Computed values

At the DFT (r2SCAN) level, Mn4GaZn [Cmmm, orthorhombic] shows an average volume per atom of 11 A^3/atom. At the DFT (r2SCAN) level, Cs3AuGe4 [Pmmn] shows an average volume per atom of 37 A^3/atom. In the lab, it shows a volume of 35.69 Å³/atom (diffraction). According to AM05, ordered SrNi2Mg1.5Zn1.5 [P2/m, monoclinic] has an average volume per atom of 18 A^3/atom. At the DFT-PBEsol level, LiScBi2O6 [R3] shows an average volume per atom of 13 A^3/atom. At the WC level, ordered Mg0.6Hg0.4S0.2Te0.8 [R3m, rhombohedral] (+2% strain applied along the [1-100] axis) shows an average volume per atom of 32 A^3/atom. At the HSE06+D3 level, Pt3NiS8 [R-3m] shows an average volume per atom of 19 A^3/atom. At the r²SCAN+rVV10 level, HfSnPt2S8 [P2/m, monoclinic] ((001) in-plane biaxial strain of -1%) shows an average volume per atom of 21 A^3/atom. At the DFT (r2SCAN) level, ZrPt2In [P42/mmc, tetragonal] shows an average volume per atom of 18 A^3/atom. According to hybrid DFT (HSE06), Na3LiS4 [Amm2] has an average volume per atom of 26 A^3/atom. According to DFT (r2SCAN), AgCuAl2S4 [I-42m, tetragonal] has an average volume per atom of 20 A^3/atom. At the MEAM (force field) level, Mn13Fe3 [Amm2, orthorhombic] ((100) in-plane biaxial strain of -2.4%) shows an average volume per atom of 12 A^3/atom. According to DFT (r2SCAN), Y2GaAlN4 [C2/m] (-1% uniaxial strain along [010]) has an average volume per atom of 12 A^3/atom. At the hybrid DFT (HSE06) level, RuAl2B2 [P4/mbm, tetragonal] shows an average volume per atom of 10 A^3/atom. According to CHGNet 0.3.0 (machine-learned potential), lead manganese tungstate [Fm-3m, cubic] has an average volume per atom of 14 A^3/atom. At the DFT-PBEsol level, ZrSnSi2O8 [I-4, tetragonal] ((001) in-plane biaxial strain of -1.5%) shows an average volume per atom of 10 A^3/atom. According to PET-MAD-S 1.6 (machine-learned potential), ScSnCl5 [Immm, orthorhombic] has an average volume per atom of 31 A^3/atom. According to MACE-MPA-0 (machine-learned potential), Hf3RhMn2Al3 [P-62m, hexagonal] (remark: doubtful: it relaxed to a cell whose proportions differ from the given one's by over 8%) has an average volume per atom of 16 A^3/atom. At the DFT (r2SCAN) level, MgIr2Sn2 [Pmmn] shows an average volume per atom of 19 A^3/atom. According to DFT (LDA), bcc chromium ((001) in-plane biaxial strain of +0.5%) has an average volume per atom of 11 A^3/atom. Measurements on unstrained Cr (Im-3m) find a volume of 11.99 Å³/atom (diffraction). According to DFT (r2SCAN), ordered Mg0.5Cd0.5S [P-4m2, tetragonal] has an average volume per atom of 24 A^3/atom. At the r²SCAN+D3(BJ) level, Mg2Ga2Te2Se3 [P-3m1, trigonal] shows an average volume per atom of 25 A^3/atom. At the r²SCAN+D3(BJ) level, carbon tetrafluoride phase II (at 0.5 gigapascals) shows an average volume per atom of 11 A^3/atom. As measured, CF4 (C2/c) at ambient pressure has a volume of 13.28 Å³/atom (diffraction). According to DFT (r2SCAN), ordered NaBa0.5Sr0.25Ca0.25Bi [C2/m, monoclinic] has an average volume per atom of 34 A^3/atom. At the hybrid DFT (HSE06) level, Ti2ReIr2CoAl2 [P-4m2] (remark: doubtful) shows an average volume per atom of 14 A^3/atom. At the SCAN level, SnSi2 [P3m1, trigonal] shows an average volume per atom of 24 A^3/atom. At the MEAM (force field) level, A15 V3Pt [Pm-3n] (+1% biaxial strain in the (001) plane) shows an average volume per atom of 14 A^3/atom. When unstrained V3Pt (Pm-3n) is measured, the volume is 13.89 Å³/atom (diffraction). At the rMS-RPBEl level, In5GaSb6 [C222, orthorhombic] ((010) in-plane biaxial strain of +3%) shows an average volume per atom of 36 A^3/atom. At the DFT (LDA) level, VAu3 [Pm-3m, cubic] (spin-parallel state) shows an average volume per atom of 16 A^3/atom. According to PET-OMAD-S (machine-learned potential), In6N5As [P31m, trigonal] (-0.8% strain applied along the [11-20] axis) has an average volume per atom of 17 A^3/atom. According to hybrid DFT (HSE06), BaOsF6 [R-3m, rhombohedral] has an average volume per atom of 15 A^3/atom. According to DFT-PBEsol, TiIrO4 [I41md, tetragonal] has an average volume per atom of 11 A^3/atom. According to rMS-RPBEl, zinc hexafluorostannate [R-3, rhombohedral] has an average volume per atom of 15 A^3/atom. Experiment gives ZnSnF6 (R-3) a volume of 13.55 Å³/atom (diffraction).